First-principles data

compound & symmetry & case & functional & result & observed \\
\hline
ordered Cs2Sn0.5Ge0.5Cl6 & R-3m & - & DFT (PBEsol) & static relative permittivity 6 & - \\
ordered Na0.5Li0.5TaO3 & R32 & +3% [1-100] uniaxial strain & DFT (PBE) & strain averaged over the two transverse directions -0.551 % & - \\
AuHf2 & I4/mmm & cell parameters taken from Hf2Cu & DFT (PBE) & density of states within about 0.2 eV of the Fermi energy 0.338 states/eV per atom; average electron speed at the Fermi level 5.318 10⁵ m/s & - \\
VInC2 & R3m & +3% isotropic strain within the (11-20) plane & PET-OMAD-S (machine-learned potential) & mean atomic volume 14 A^3/atom & - \\
PdPtGe2 & P4mm & started as Pmm2 & r2SCAN meta-GGA & calculated energy band gap 0.0 eV & - \\
Nb & Im-3m & - & r2SCAN meta-GGA & unit-cell edge length a 3.302 Å; mass density 8.574 g/cm3; average nearest-neighbor distance ⟨d_NN⟩ 2.859 Å & a = 3.294 Å (bcc, 293 K, X-ray diffraction), density 8.58 g/cm³ (bcc, 293 K, X-ray diffraction) \\
In3P2As & Cc & +0.5% [001] uniaxial strain & PET-OMat-S+D3(BJ) (machine-learned potential) & mean atomic volume 27 A^3/atom & - \\
TaVSe5 & I4mm & - & DFT (PBEsol) & mean atomic volume 36 A^3/atom & - \\
VTiNb2O8 & Pmmm & +3% (001) biaxial strain, out-of-plane dimension fixed & DFT (PBEsol) & average nearest-neighbor distance ⟨d_NN⟩ 2.019 Å; distance from titanium to the closest atom in its first coordination shell 2.036 Å; largest Ti–ligand distance in the first coordination shell 2.044 Å & - \\
RuCo2NiSi8 & Cmmm & - & DFT (PBEsol) & mean atomic volume 13 A^3/atom & - \\
Cd2ZnTe3 & Imm2 & -3% biaxial strain in the (010) plane, other dimensions held & HSE06@PBE & calculated smallest direct gap 1.750 eV & - \\
HfSeTe & P2/m & -2.4% [100] uniaxial strain & vdW-DF-cx & mean atomic volume 26 A^3/atom & - \\
AlScBiLaO6 & I-4 & - & DFT (PBEsol) & formation energy per atom -2.9 eV per atom & - \\
TiHf2CN2 & I4mm & +1% isotropic strain within the (001) plane & MACE-MPA-0 (machine-learned potential) & ΔE vs. the undeformed cell 4.091 meV/atom; mean in-plane normal stress in the tension-positive convention 5.686 GPa & - \\
MoNbO5 & Amm2 & cell parameters taken from VMoO5 & HSE06 hybrid DFT & calculated energy band gap 0.0 eV & - \\
LiAgCl2 & R-3m & +1% [0001] uniaxial strain & LDA (VWN)+SOC & calculated energy band gap 2.3 eV & - \\
Zr2YNaO6 & Fm-3m & - & DFT (PBE) & bulk elastic modulus 161 GPa & - \\
WMo2 & P-3m1 & +3% uniaxial strain along [0001] & PET-OMat-S (machine-learned potential) & softest optical mode frequency at q = 0 (negative if unstable) 179.0 1/cm & - \\
Zr2LaNaO6 & Fm-3m & - & r2SCAN meta-GGA & total-energy difference E − E_P4/mmm 92.97 meV/atom & - \\
Ge2SeTe & - & sheet, +3% biaxial strain in its plane & r2SCAN+rVV10 & directionally averaged hole effective mass (harmonic mean) 0.288 mₑ; ΔE vs. the undeformed cell 12.65 meV/atom; average in-plane stress (tensile positive) 2.938 N/m & - \\
alpha-stannous oxide & P4/nmm & - & DFT-LDA & softest optical mode frequency at q = 0 (negative if unstable) 119.0 1/cm & - \\
ordered Sn0.5Ge0.5Se0.25Te0.75 & Pm & - & DFT (PBEsol) & calculated energy band gap 0.2 eV & - \\
vanadium(III) chloride & - & 2D slab, in-plane ε_xx = ε_yy = +1.5% & DFT (PBEsol) & workfunction 5.7 eV & - \\
wurtzite beryllia & - & +2.4% (10-10) biaxial strain, out-of-plane dimension fixed & HSE06 hybrid DFT & calculated smallest direct gap 8.920 eV & unstrained BeO (wurtzite, P63mc): band gap 10.6 eV \\
PbLa3C & Pm-3m & - & DFT-LDA & VRH Poisson's ratio 0.242; speed of sound (longitudinal, polycrystalline) 3.999 km s⁻¹; transverse sound velocity v_t of the polycrystalline aggregate 2.332 km s⁻¹; Debye temperature Θ_D from the average sound velocity 256.9 K & - \\
Pb3P2As4I4 & P3m1 & - & rev-vdW-DF2 & formation energy per atom 0.1 eV per atom & - \\
Ni3Pt3Fe2 & Cmmm & 5 GPa & DFT (PBE) & unit-cell edge length a 7.532 Å; lattice constant b 7.556 Å; lattice parameter c 3.612 Å; mass density 14.10 g/cm3; average nearest-neighbor distance ⟨d_NN⟩ 2.579 Å; distance from nickel to the closest atom in its first coordination shell 2.545 Å & - \\
CrTaV2C4 & C2/m & cell parameters taken from V2TaMoC4 & revPBE & net magnetization 0.2 Bohr magnetons per atom & - \\
face-centered cubic copper & - & - & DFT (PBEsol) & mean atomic volume 11 A^3/atom & volume 11.81 Å³/atom (diffraction) \\
ordered W0.5Mo0.5Te0.5Se1.5 & P1 & ε = +2% along [001], all other strain components zero & r2SCAN+rVV10 & directionally averaged hole effective mass (harmonic mean) 0.968 mₑ; ΔE vs. the undeformed cell 4.653 meV/atom; tension-positive uniaxial stress 3.286 GPa & - \\
Al5Cu6 & C2/c & +1% isotropic strain within the (001) plane & DFT-LDA & density of states within about 0.4 eV of the Fermi energy 0.335 states/eV per atom & - \\
alpha-sodium hydroxide & Cmcm & initial space group P21/m & DFT (PBEsol) & formation energy per atom -1.4 eV per atom & formation enthalpy -425 kJ/mol, or -1.47 eV/atom (rhombic, 298 K) \\